When SrTh4O9 (space group I-4, #82) is calculated with DFT-r2SCAN, the r2SCAN-calculated ε_inf is 4.16.

When CuSn3S6 (space group P-3m1, #164) is calculated with DFT-r2SCAN, the mass density is 4.44 g cm⁻³, the formation energy with respect to competing phases is 58 meV atom⁻¹, the E_coh per atom is 3.56 eV per atom and the density of states at the Fermi energy is 0.12 per eV per atom.

When FeCr3S6 (space group R-3, #148) is calculated with DFT-r2SCAN, the mass density is 3.84 g cm⁻³, the formation energy with respect to competing phases is 23 meV atom⁻¹ and the E_coh per atom is 4.19 eV per atom.

We ran DFT-r2SCAN on KLi2AlF6 (space group P6322) and found that its formation enthalpy is -3.46 eV per atom.

When K2CoPdF6 (space group P4/m, #83) is calculated with r2SCAN+U, the max. atomic moment is 2.58 Bohr magnetons, the spontaneous magnetization is 0.00 T and the ferromagnetic stabilization energy relative to the lowest competing magnetic order is -165 meV per magnetic atom.

When Ruddlesden-Popper Sr2SnO4 (space group I4/mmm) is calculated with r2SCANh, the calculated bandgap is 4.51 eV. Experiment gives Sr2SnO4 (Cmce) an optical gap of 4.6 eV (roughly, at an unstated temperature, by optical absorption).

We ran DFT-r2SCAN on Ni2TeO6 (space group P312, #149) and found that its calculated bandgap is 0.96 eV.

When Rb2CuTi2F12 (space group P21) is calculated with r2SCAN+U, the net magnetization is 0.00 μ_B/atom.

We ran r2SCAN+rVV10 on K2AgHgCl6 (space group P21/c, #14) and found that its maximum spin polarization of the current over all directions is 0.0 %, its largest altermagnetic splitting between spin-up and spin-down bands is 0.00 eV, its average AM spin splitting is 0.000 eV and its energy of the lowest non-altermagnetic order relative to the lowest altermagnetic order is -14.1 meV per magnetic atom.

When HfTiMn4Rh6 (space group C2/m, #12) is calculated with DFT-r2SCAN, the net magnetization is 1.52 μ_B/atom.

We ran r2SCAN+rVV10 on RbPd2AuS4 (space group Cmmm, #65) and found that its formation enthalpy is -0.49 eV per atom.

We ran DFT-r2SCAN on NiPtAl3 (space group P-3m1, #164) and found that its formation enthalpy is -0.79 eV per atom.

We ran r2SCAN+rVV10 on PaCl4 (space group I41/amd, #141) and found that its shear elastic modulus is 21 GPa and its modulus of elasticity in tension is 55 GPa.

We ran DFT-r2SCAN on CoGeS3 (space group P42/mcm, #132) and found that its mass density is 3.51 g cm⁻³, its formation energy with respect to competing phases is 36 meV atom⁻¹ and its E_coh per atom is 3.92 eV per atom.

When La2UC2 (space group P-3m1, #164) is calculated with r2SCAN+rVV10, the net magnetization is 0.00 μ_B/atom.

When tetragonal TlInSe2 is calculated with DFT-HSE06, the calculated bandgap is 1.10 eV. Measurements on TlInSe2 (I4/mcm) find a band gap of 1.21 eV (single crystal, indirect).